{"formula": "TiFe6Al6", "sg": "P6/mmm", "xc": "DFT (r2SCAN)", "formation energy from the elements [eV/atom]": -0.28}
{"formula": "monoclinic Li2CoInO4", "sg": "C2/m, no. 12", "xc": "DFT (r2SCAN)", "formation energy from the elements [eV/atom]": -1.80}
{"formula": "Na2CeAs2", "sg": "P-3m1", "xc": "r2SCAN+rVV10", "formation energy from the elements [eV/atom]": -0.96}
{"formula": "hexagonal RbCdAs", "sg": "P-6m2, no. 187", "xc": "DFT (r2SCAN)", "formation energy from the elements [eV/atom]": -0.52}
{"formula": "SrAg4In", "sg": "P-62m", "case": "no spin", "xc": "DFT (r2SCAN)", "formation energy from the elements [eV/atom]": -0.21}
{"formula": "cubic CsRb2LuCl6", "sg": "Fm-3m, no. 225", "xc": "r2SCAN0", "formation energy from the elements [eV/atom]": -2.39}
{"formula": "Lu6Ir2Al", "sg": "Immm", "xc": "DFT (r2SCAN)", "formation energy from the elements [eV/atom]": -0.66}
{"formula": "tetragonal MnAlSi", "sg": "P4mm, no. 99", "xc": "DFT-PBE", "formation energy from the elements [eV/atom]": -0.35}
{"formula": "tetragonal Tl2ZnBr4", "sg": "P4_2/mcm, no. 132", "xc": "r2SCAN+rVV10", "formation energy from the elements [eV/atom]": -0.97}
{"formula": "tetragonal VSiO(PO4)2", "sg": "P4/ncc, no. 130", "xc": "r2SCAN+U", "formation energy from the elements [eV/atom]": -2.61}
{"formula": "rhombohedral Ac2SeF4", "sg": "R-3m, no. 166", "xc": "r2SCANh", "formation energy from the elements [eV/atom]": -4.16}
{"formula": "orthorhombic Yb2Ga3Pb3", "sg": "Pmmm, no. 47", "xc": "DFT (r2SCAN)", "formation energy from the elements [eV/atom]": -0.35}
{"formula": "KTlO2", "sg": "I-42d", "xc": "DFT (r2SCAN)", "formation energy from the elements [eV/atom]": -1.08}
{"formula": "CrB-type HfNi", "case": "spin polarization neglected", "experiment": "HfNi (Cmcm): formation enthalpy -96.6 kJ/mol (298 K, direct synthesis calorimetry)", "xc": "DFT (r2SCAN)", "formation energy from the elements [eV/atom]": -0.50}
{"formula": "triclinic Hg9O6Br2", "sg": "P-1, no. 2", "xc": "r2SCAN+D4", "formation energy from the elements [eV/atom]": -0.39}
{"formula": "orthorhombic TiV2Mo3B4", "sg": "Amm2, no. 38", "xc": "DFT (r2SCAN)", "formation energy from the elements [eV/atom]": -0.71}
{"formula": "hexagonal Hf2Ni3Be", "sg": "P6_3/mmc, no. 194", "xc": "DFT (r2SCAN)", "formation energy from the elements [eV/atom]": -0.43}
{"formula": "cubic NaLiBa2F6", "sg": "Fm-3m, no. 225", "xc": "r2SCAN+rVV10", "formation energy from the elements [eV/atom]": -3.75}
{"formula": "rhombohedral La3NbS6", "sg": "R-3c, no. 167", "xc": "r2SCAN+rVV10", "formation energy from the elements [eV/atom]": -2.09}
{"formula": "tetragonal BaPbFe2O6", "sg": "P4/mmm, no. 123", "xc": "DFT (r2SCAN)", "formation energy from the elements [eV/atom]": -1.76}
{"formula": "Cd2AuInSe4", "sg": "I-4", "xc": "r2SCAN+rVV10", "formation energy from the elements [eV/atom]": -0.52}
{"formula": "wurtzite beryllia", "sg": "P6_3mc, no. 186", "experiment": "formation enthalpy -610.9 kJ/mol (hexagonal, 293 K)", "xc": "DFT-PBE", "formation energy from the elements [eV/atom]": -2.73}
{"formula": "PbThOSe2", "sg": "P4/nmm", "xc": "r2SCAN+rVV10", "formation energy from the elements [eV/atom]": -2.16}
{"formula": "Ba3Au2O6", "sg": "C2/m", "case": "no spin", "xc": "r2SCAN+rVV10", "formation energy from the elements [eV/atom]": -1.88}
{"formula": "tetragonal bismuth cobaltite", "sg": "P4mm, no. 99", "xc": "DFT-PBE", "formation energy from the elements [eV/atom]": -1.02}
{"formula": "monoclinic MgAlH4(BH4)", "sg": "P2, no. 3", "xc": "r2SCAN+rVV10", "formation energy from the elements [eV/atom]": -0.07}
{"formula": "Cs2AuTl", "sg": "Fm-3m", "xc": "DFT-PBE", "formation energy from the elements [eV/atom]": 0.03}
{"formula": "hexagonal EuZr4S5", "sg": "P6_3/mmc, no. 194", "xc": "DFT (r2SCAN)", "formation energy from the elements [eV/atom]": -1.90}
{"formula": "B2 PdZn", "xc": "DFT (r2SCAN)", "formation energy from the elements [eV/atom]": -0.58}
{"formula": "HfTi2S6", "sg": "P-31m", "xc": "r2SCAN+D4", "formation energy from the elements [eV/atom]": -1.60}
{"formula": "tetragonal KRu2Sb2", "sg": "I4/mmm, no. 139", "xc": "r2SCAN+rVV10", "formation energy from the elements [eV/atom]": -0.18}
{"formula": "cubic SmPd2In", "sg": "Fm-3m, no. 225", "xc": "DFT-PBE", "formation energy from the elements [eV/atom]": -0.76}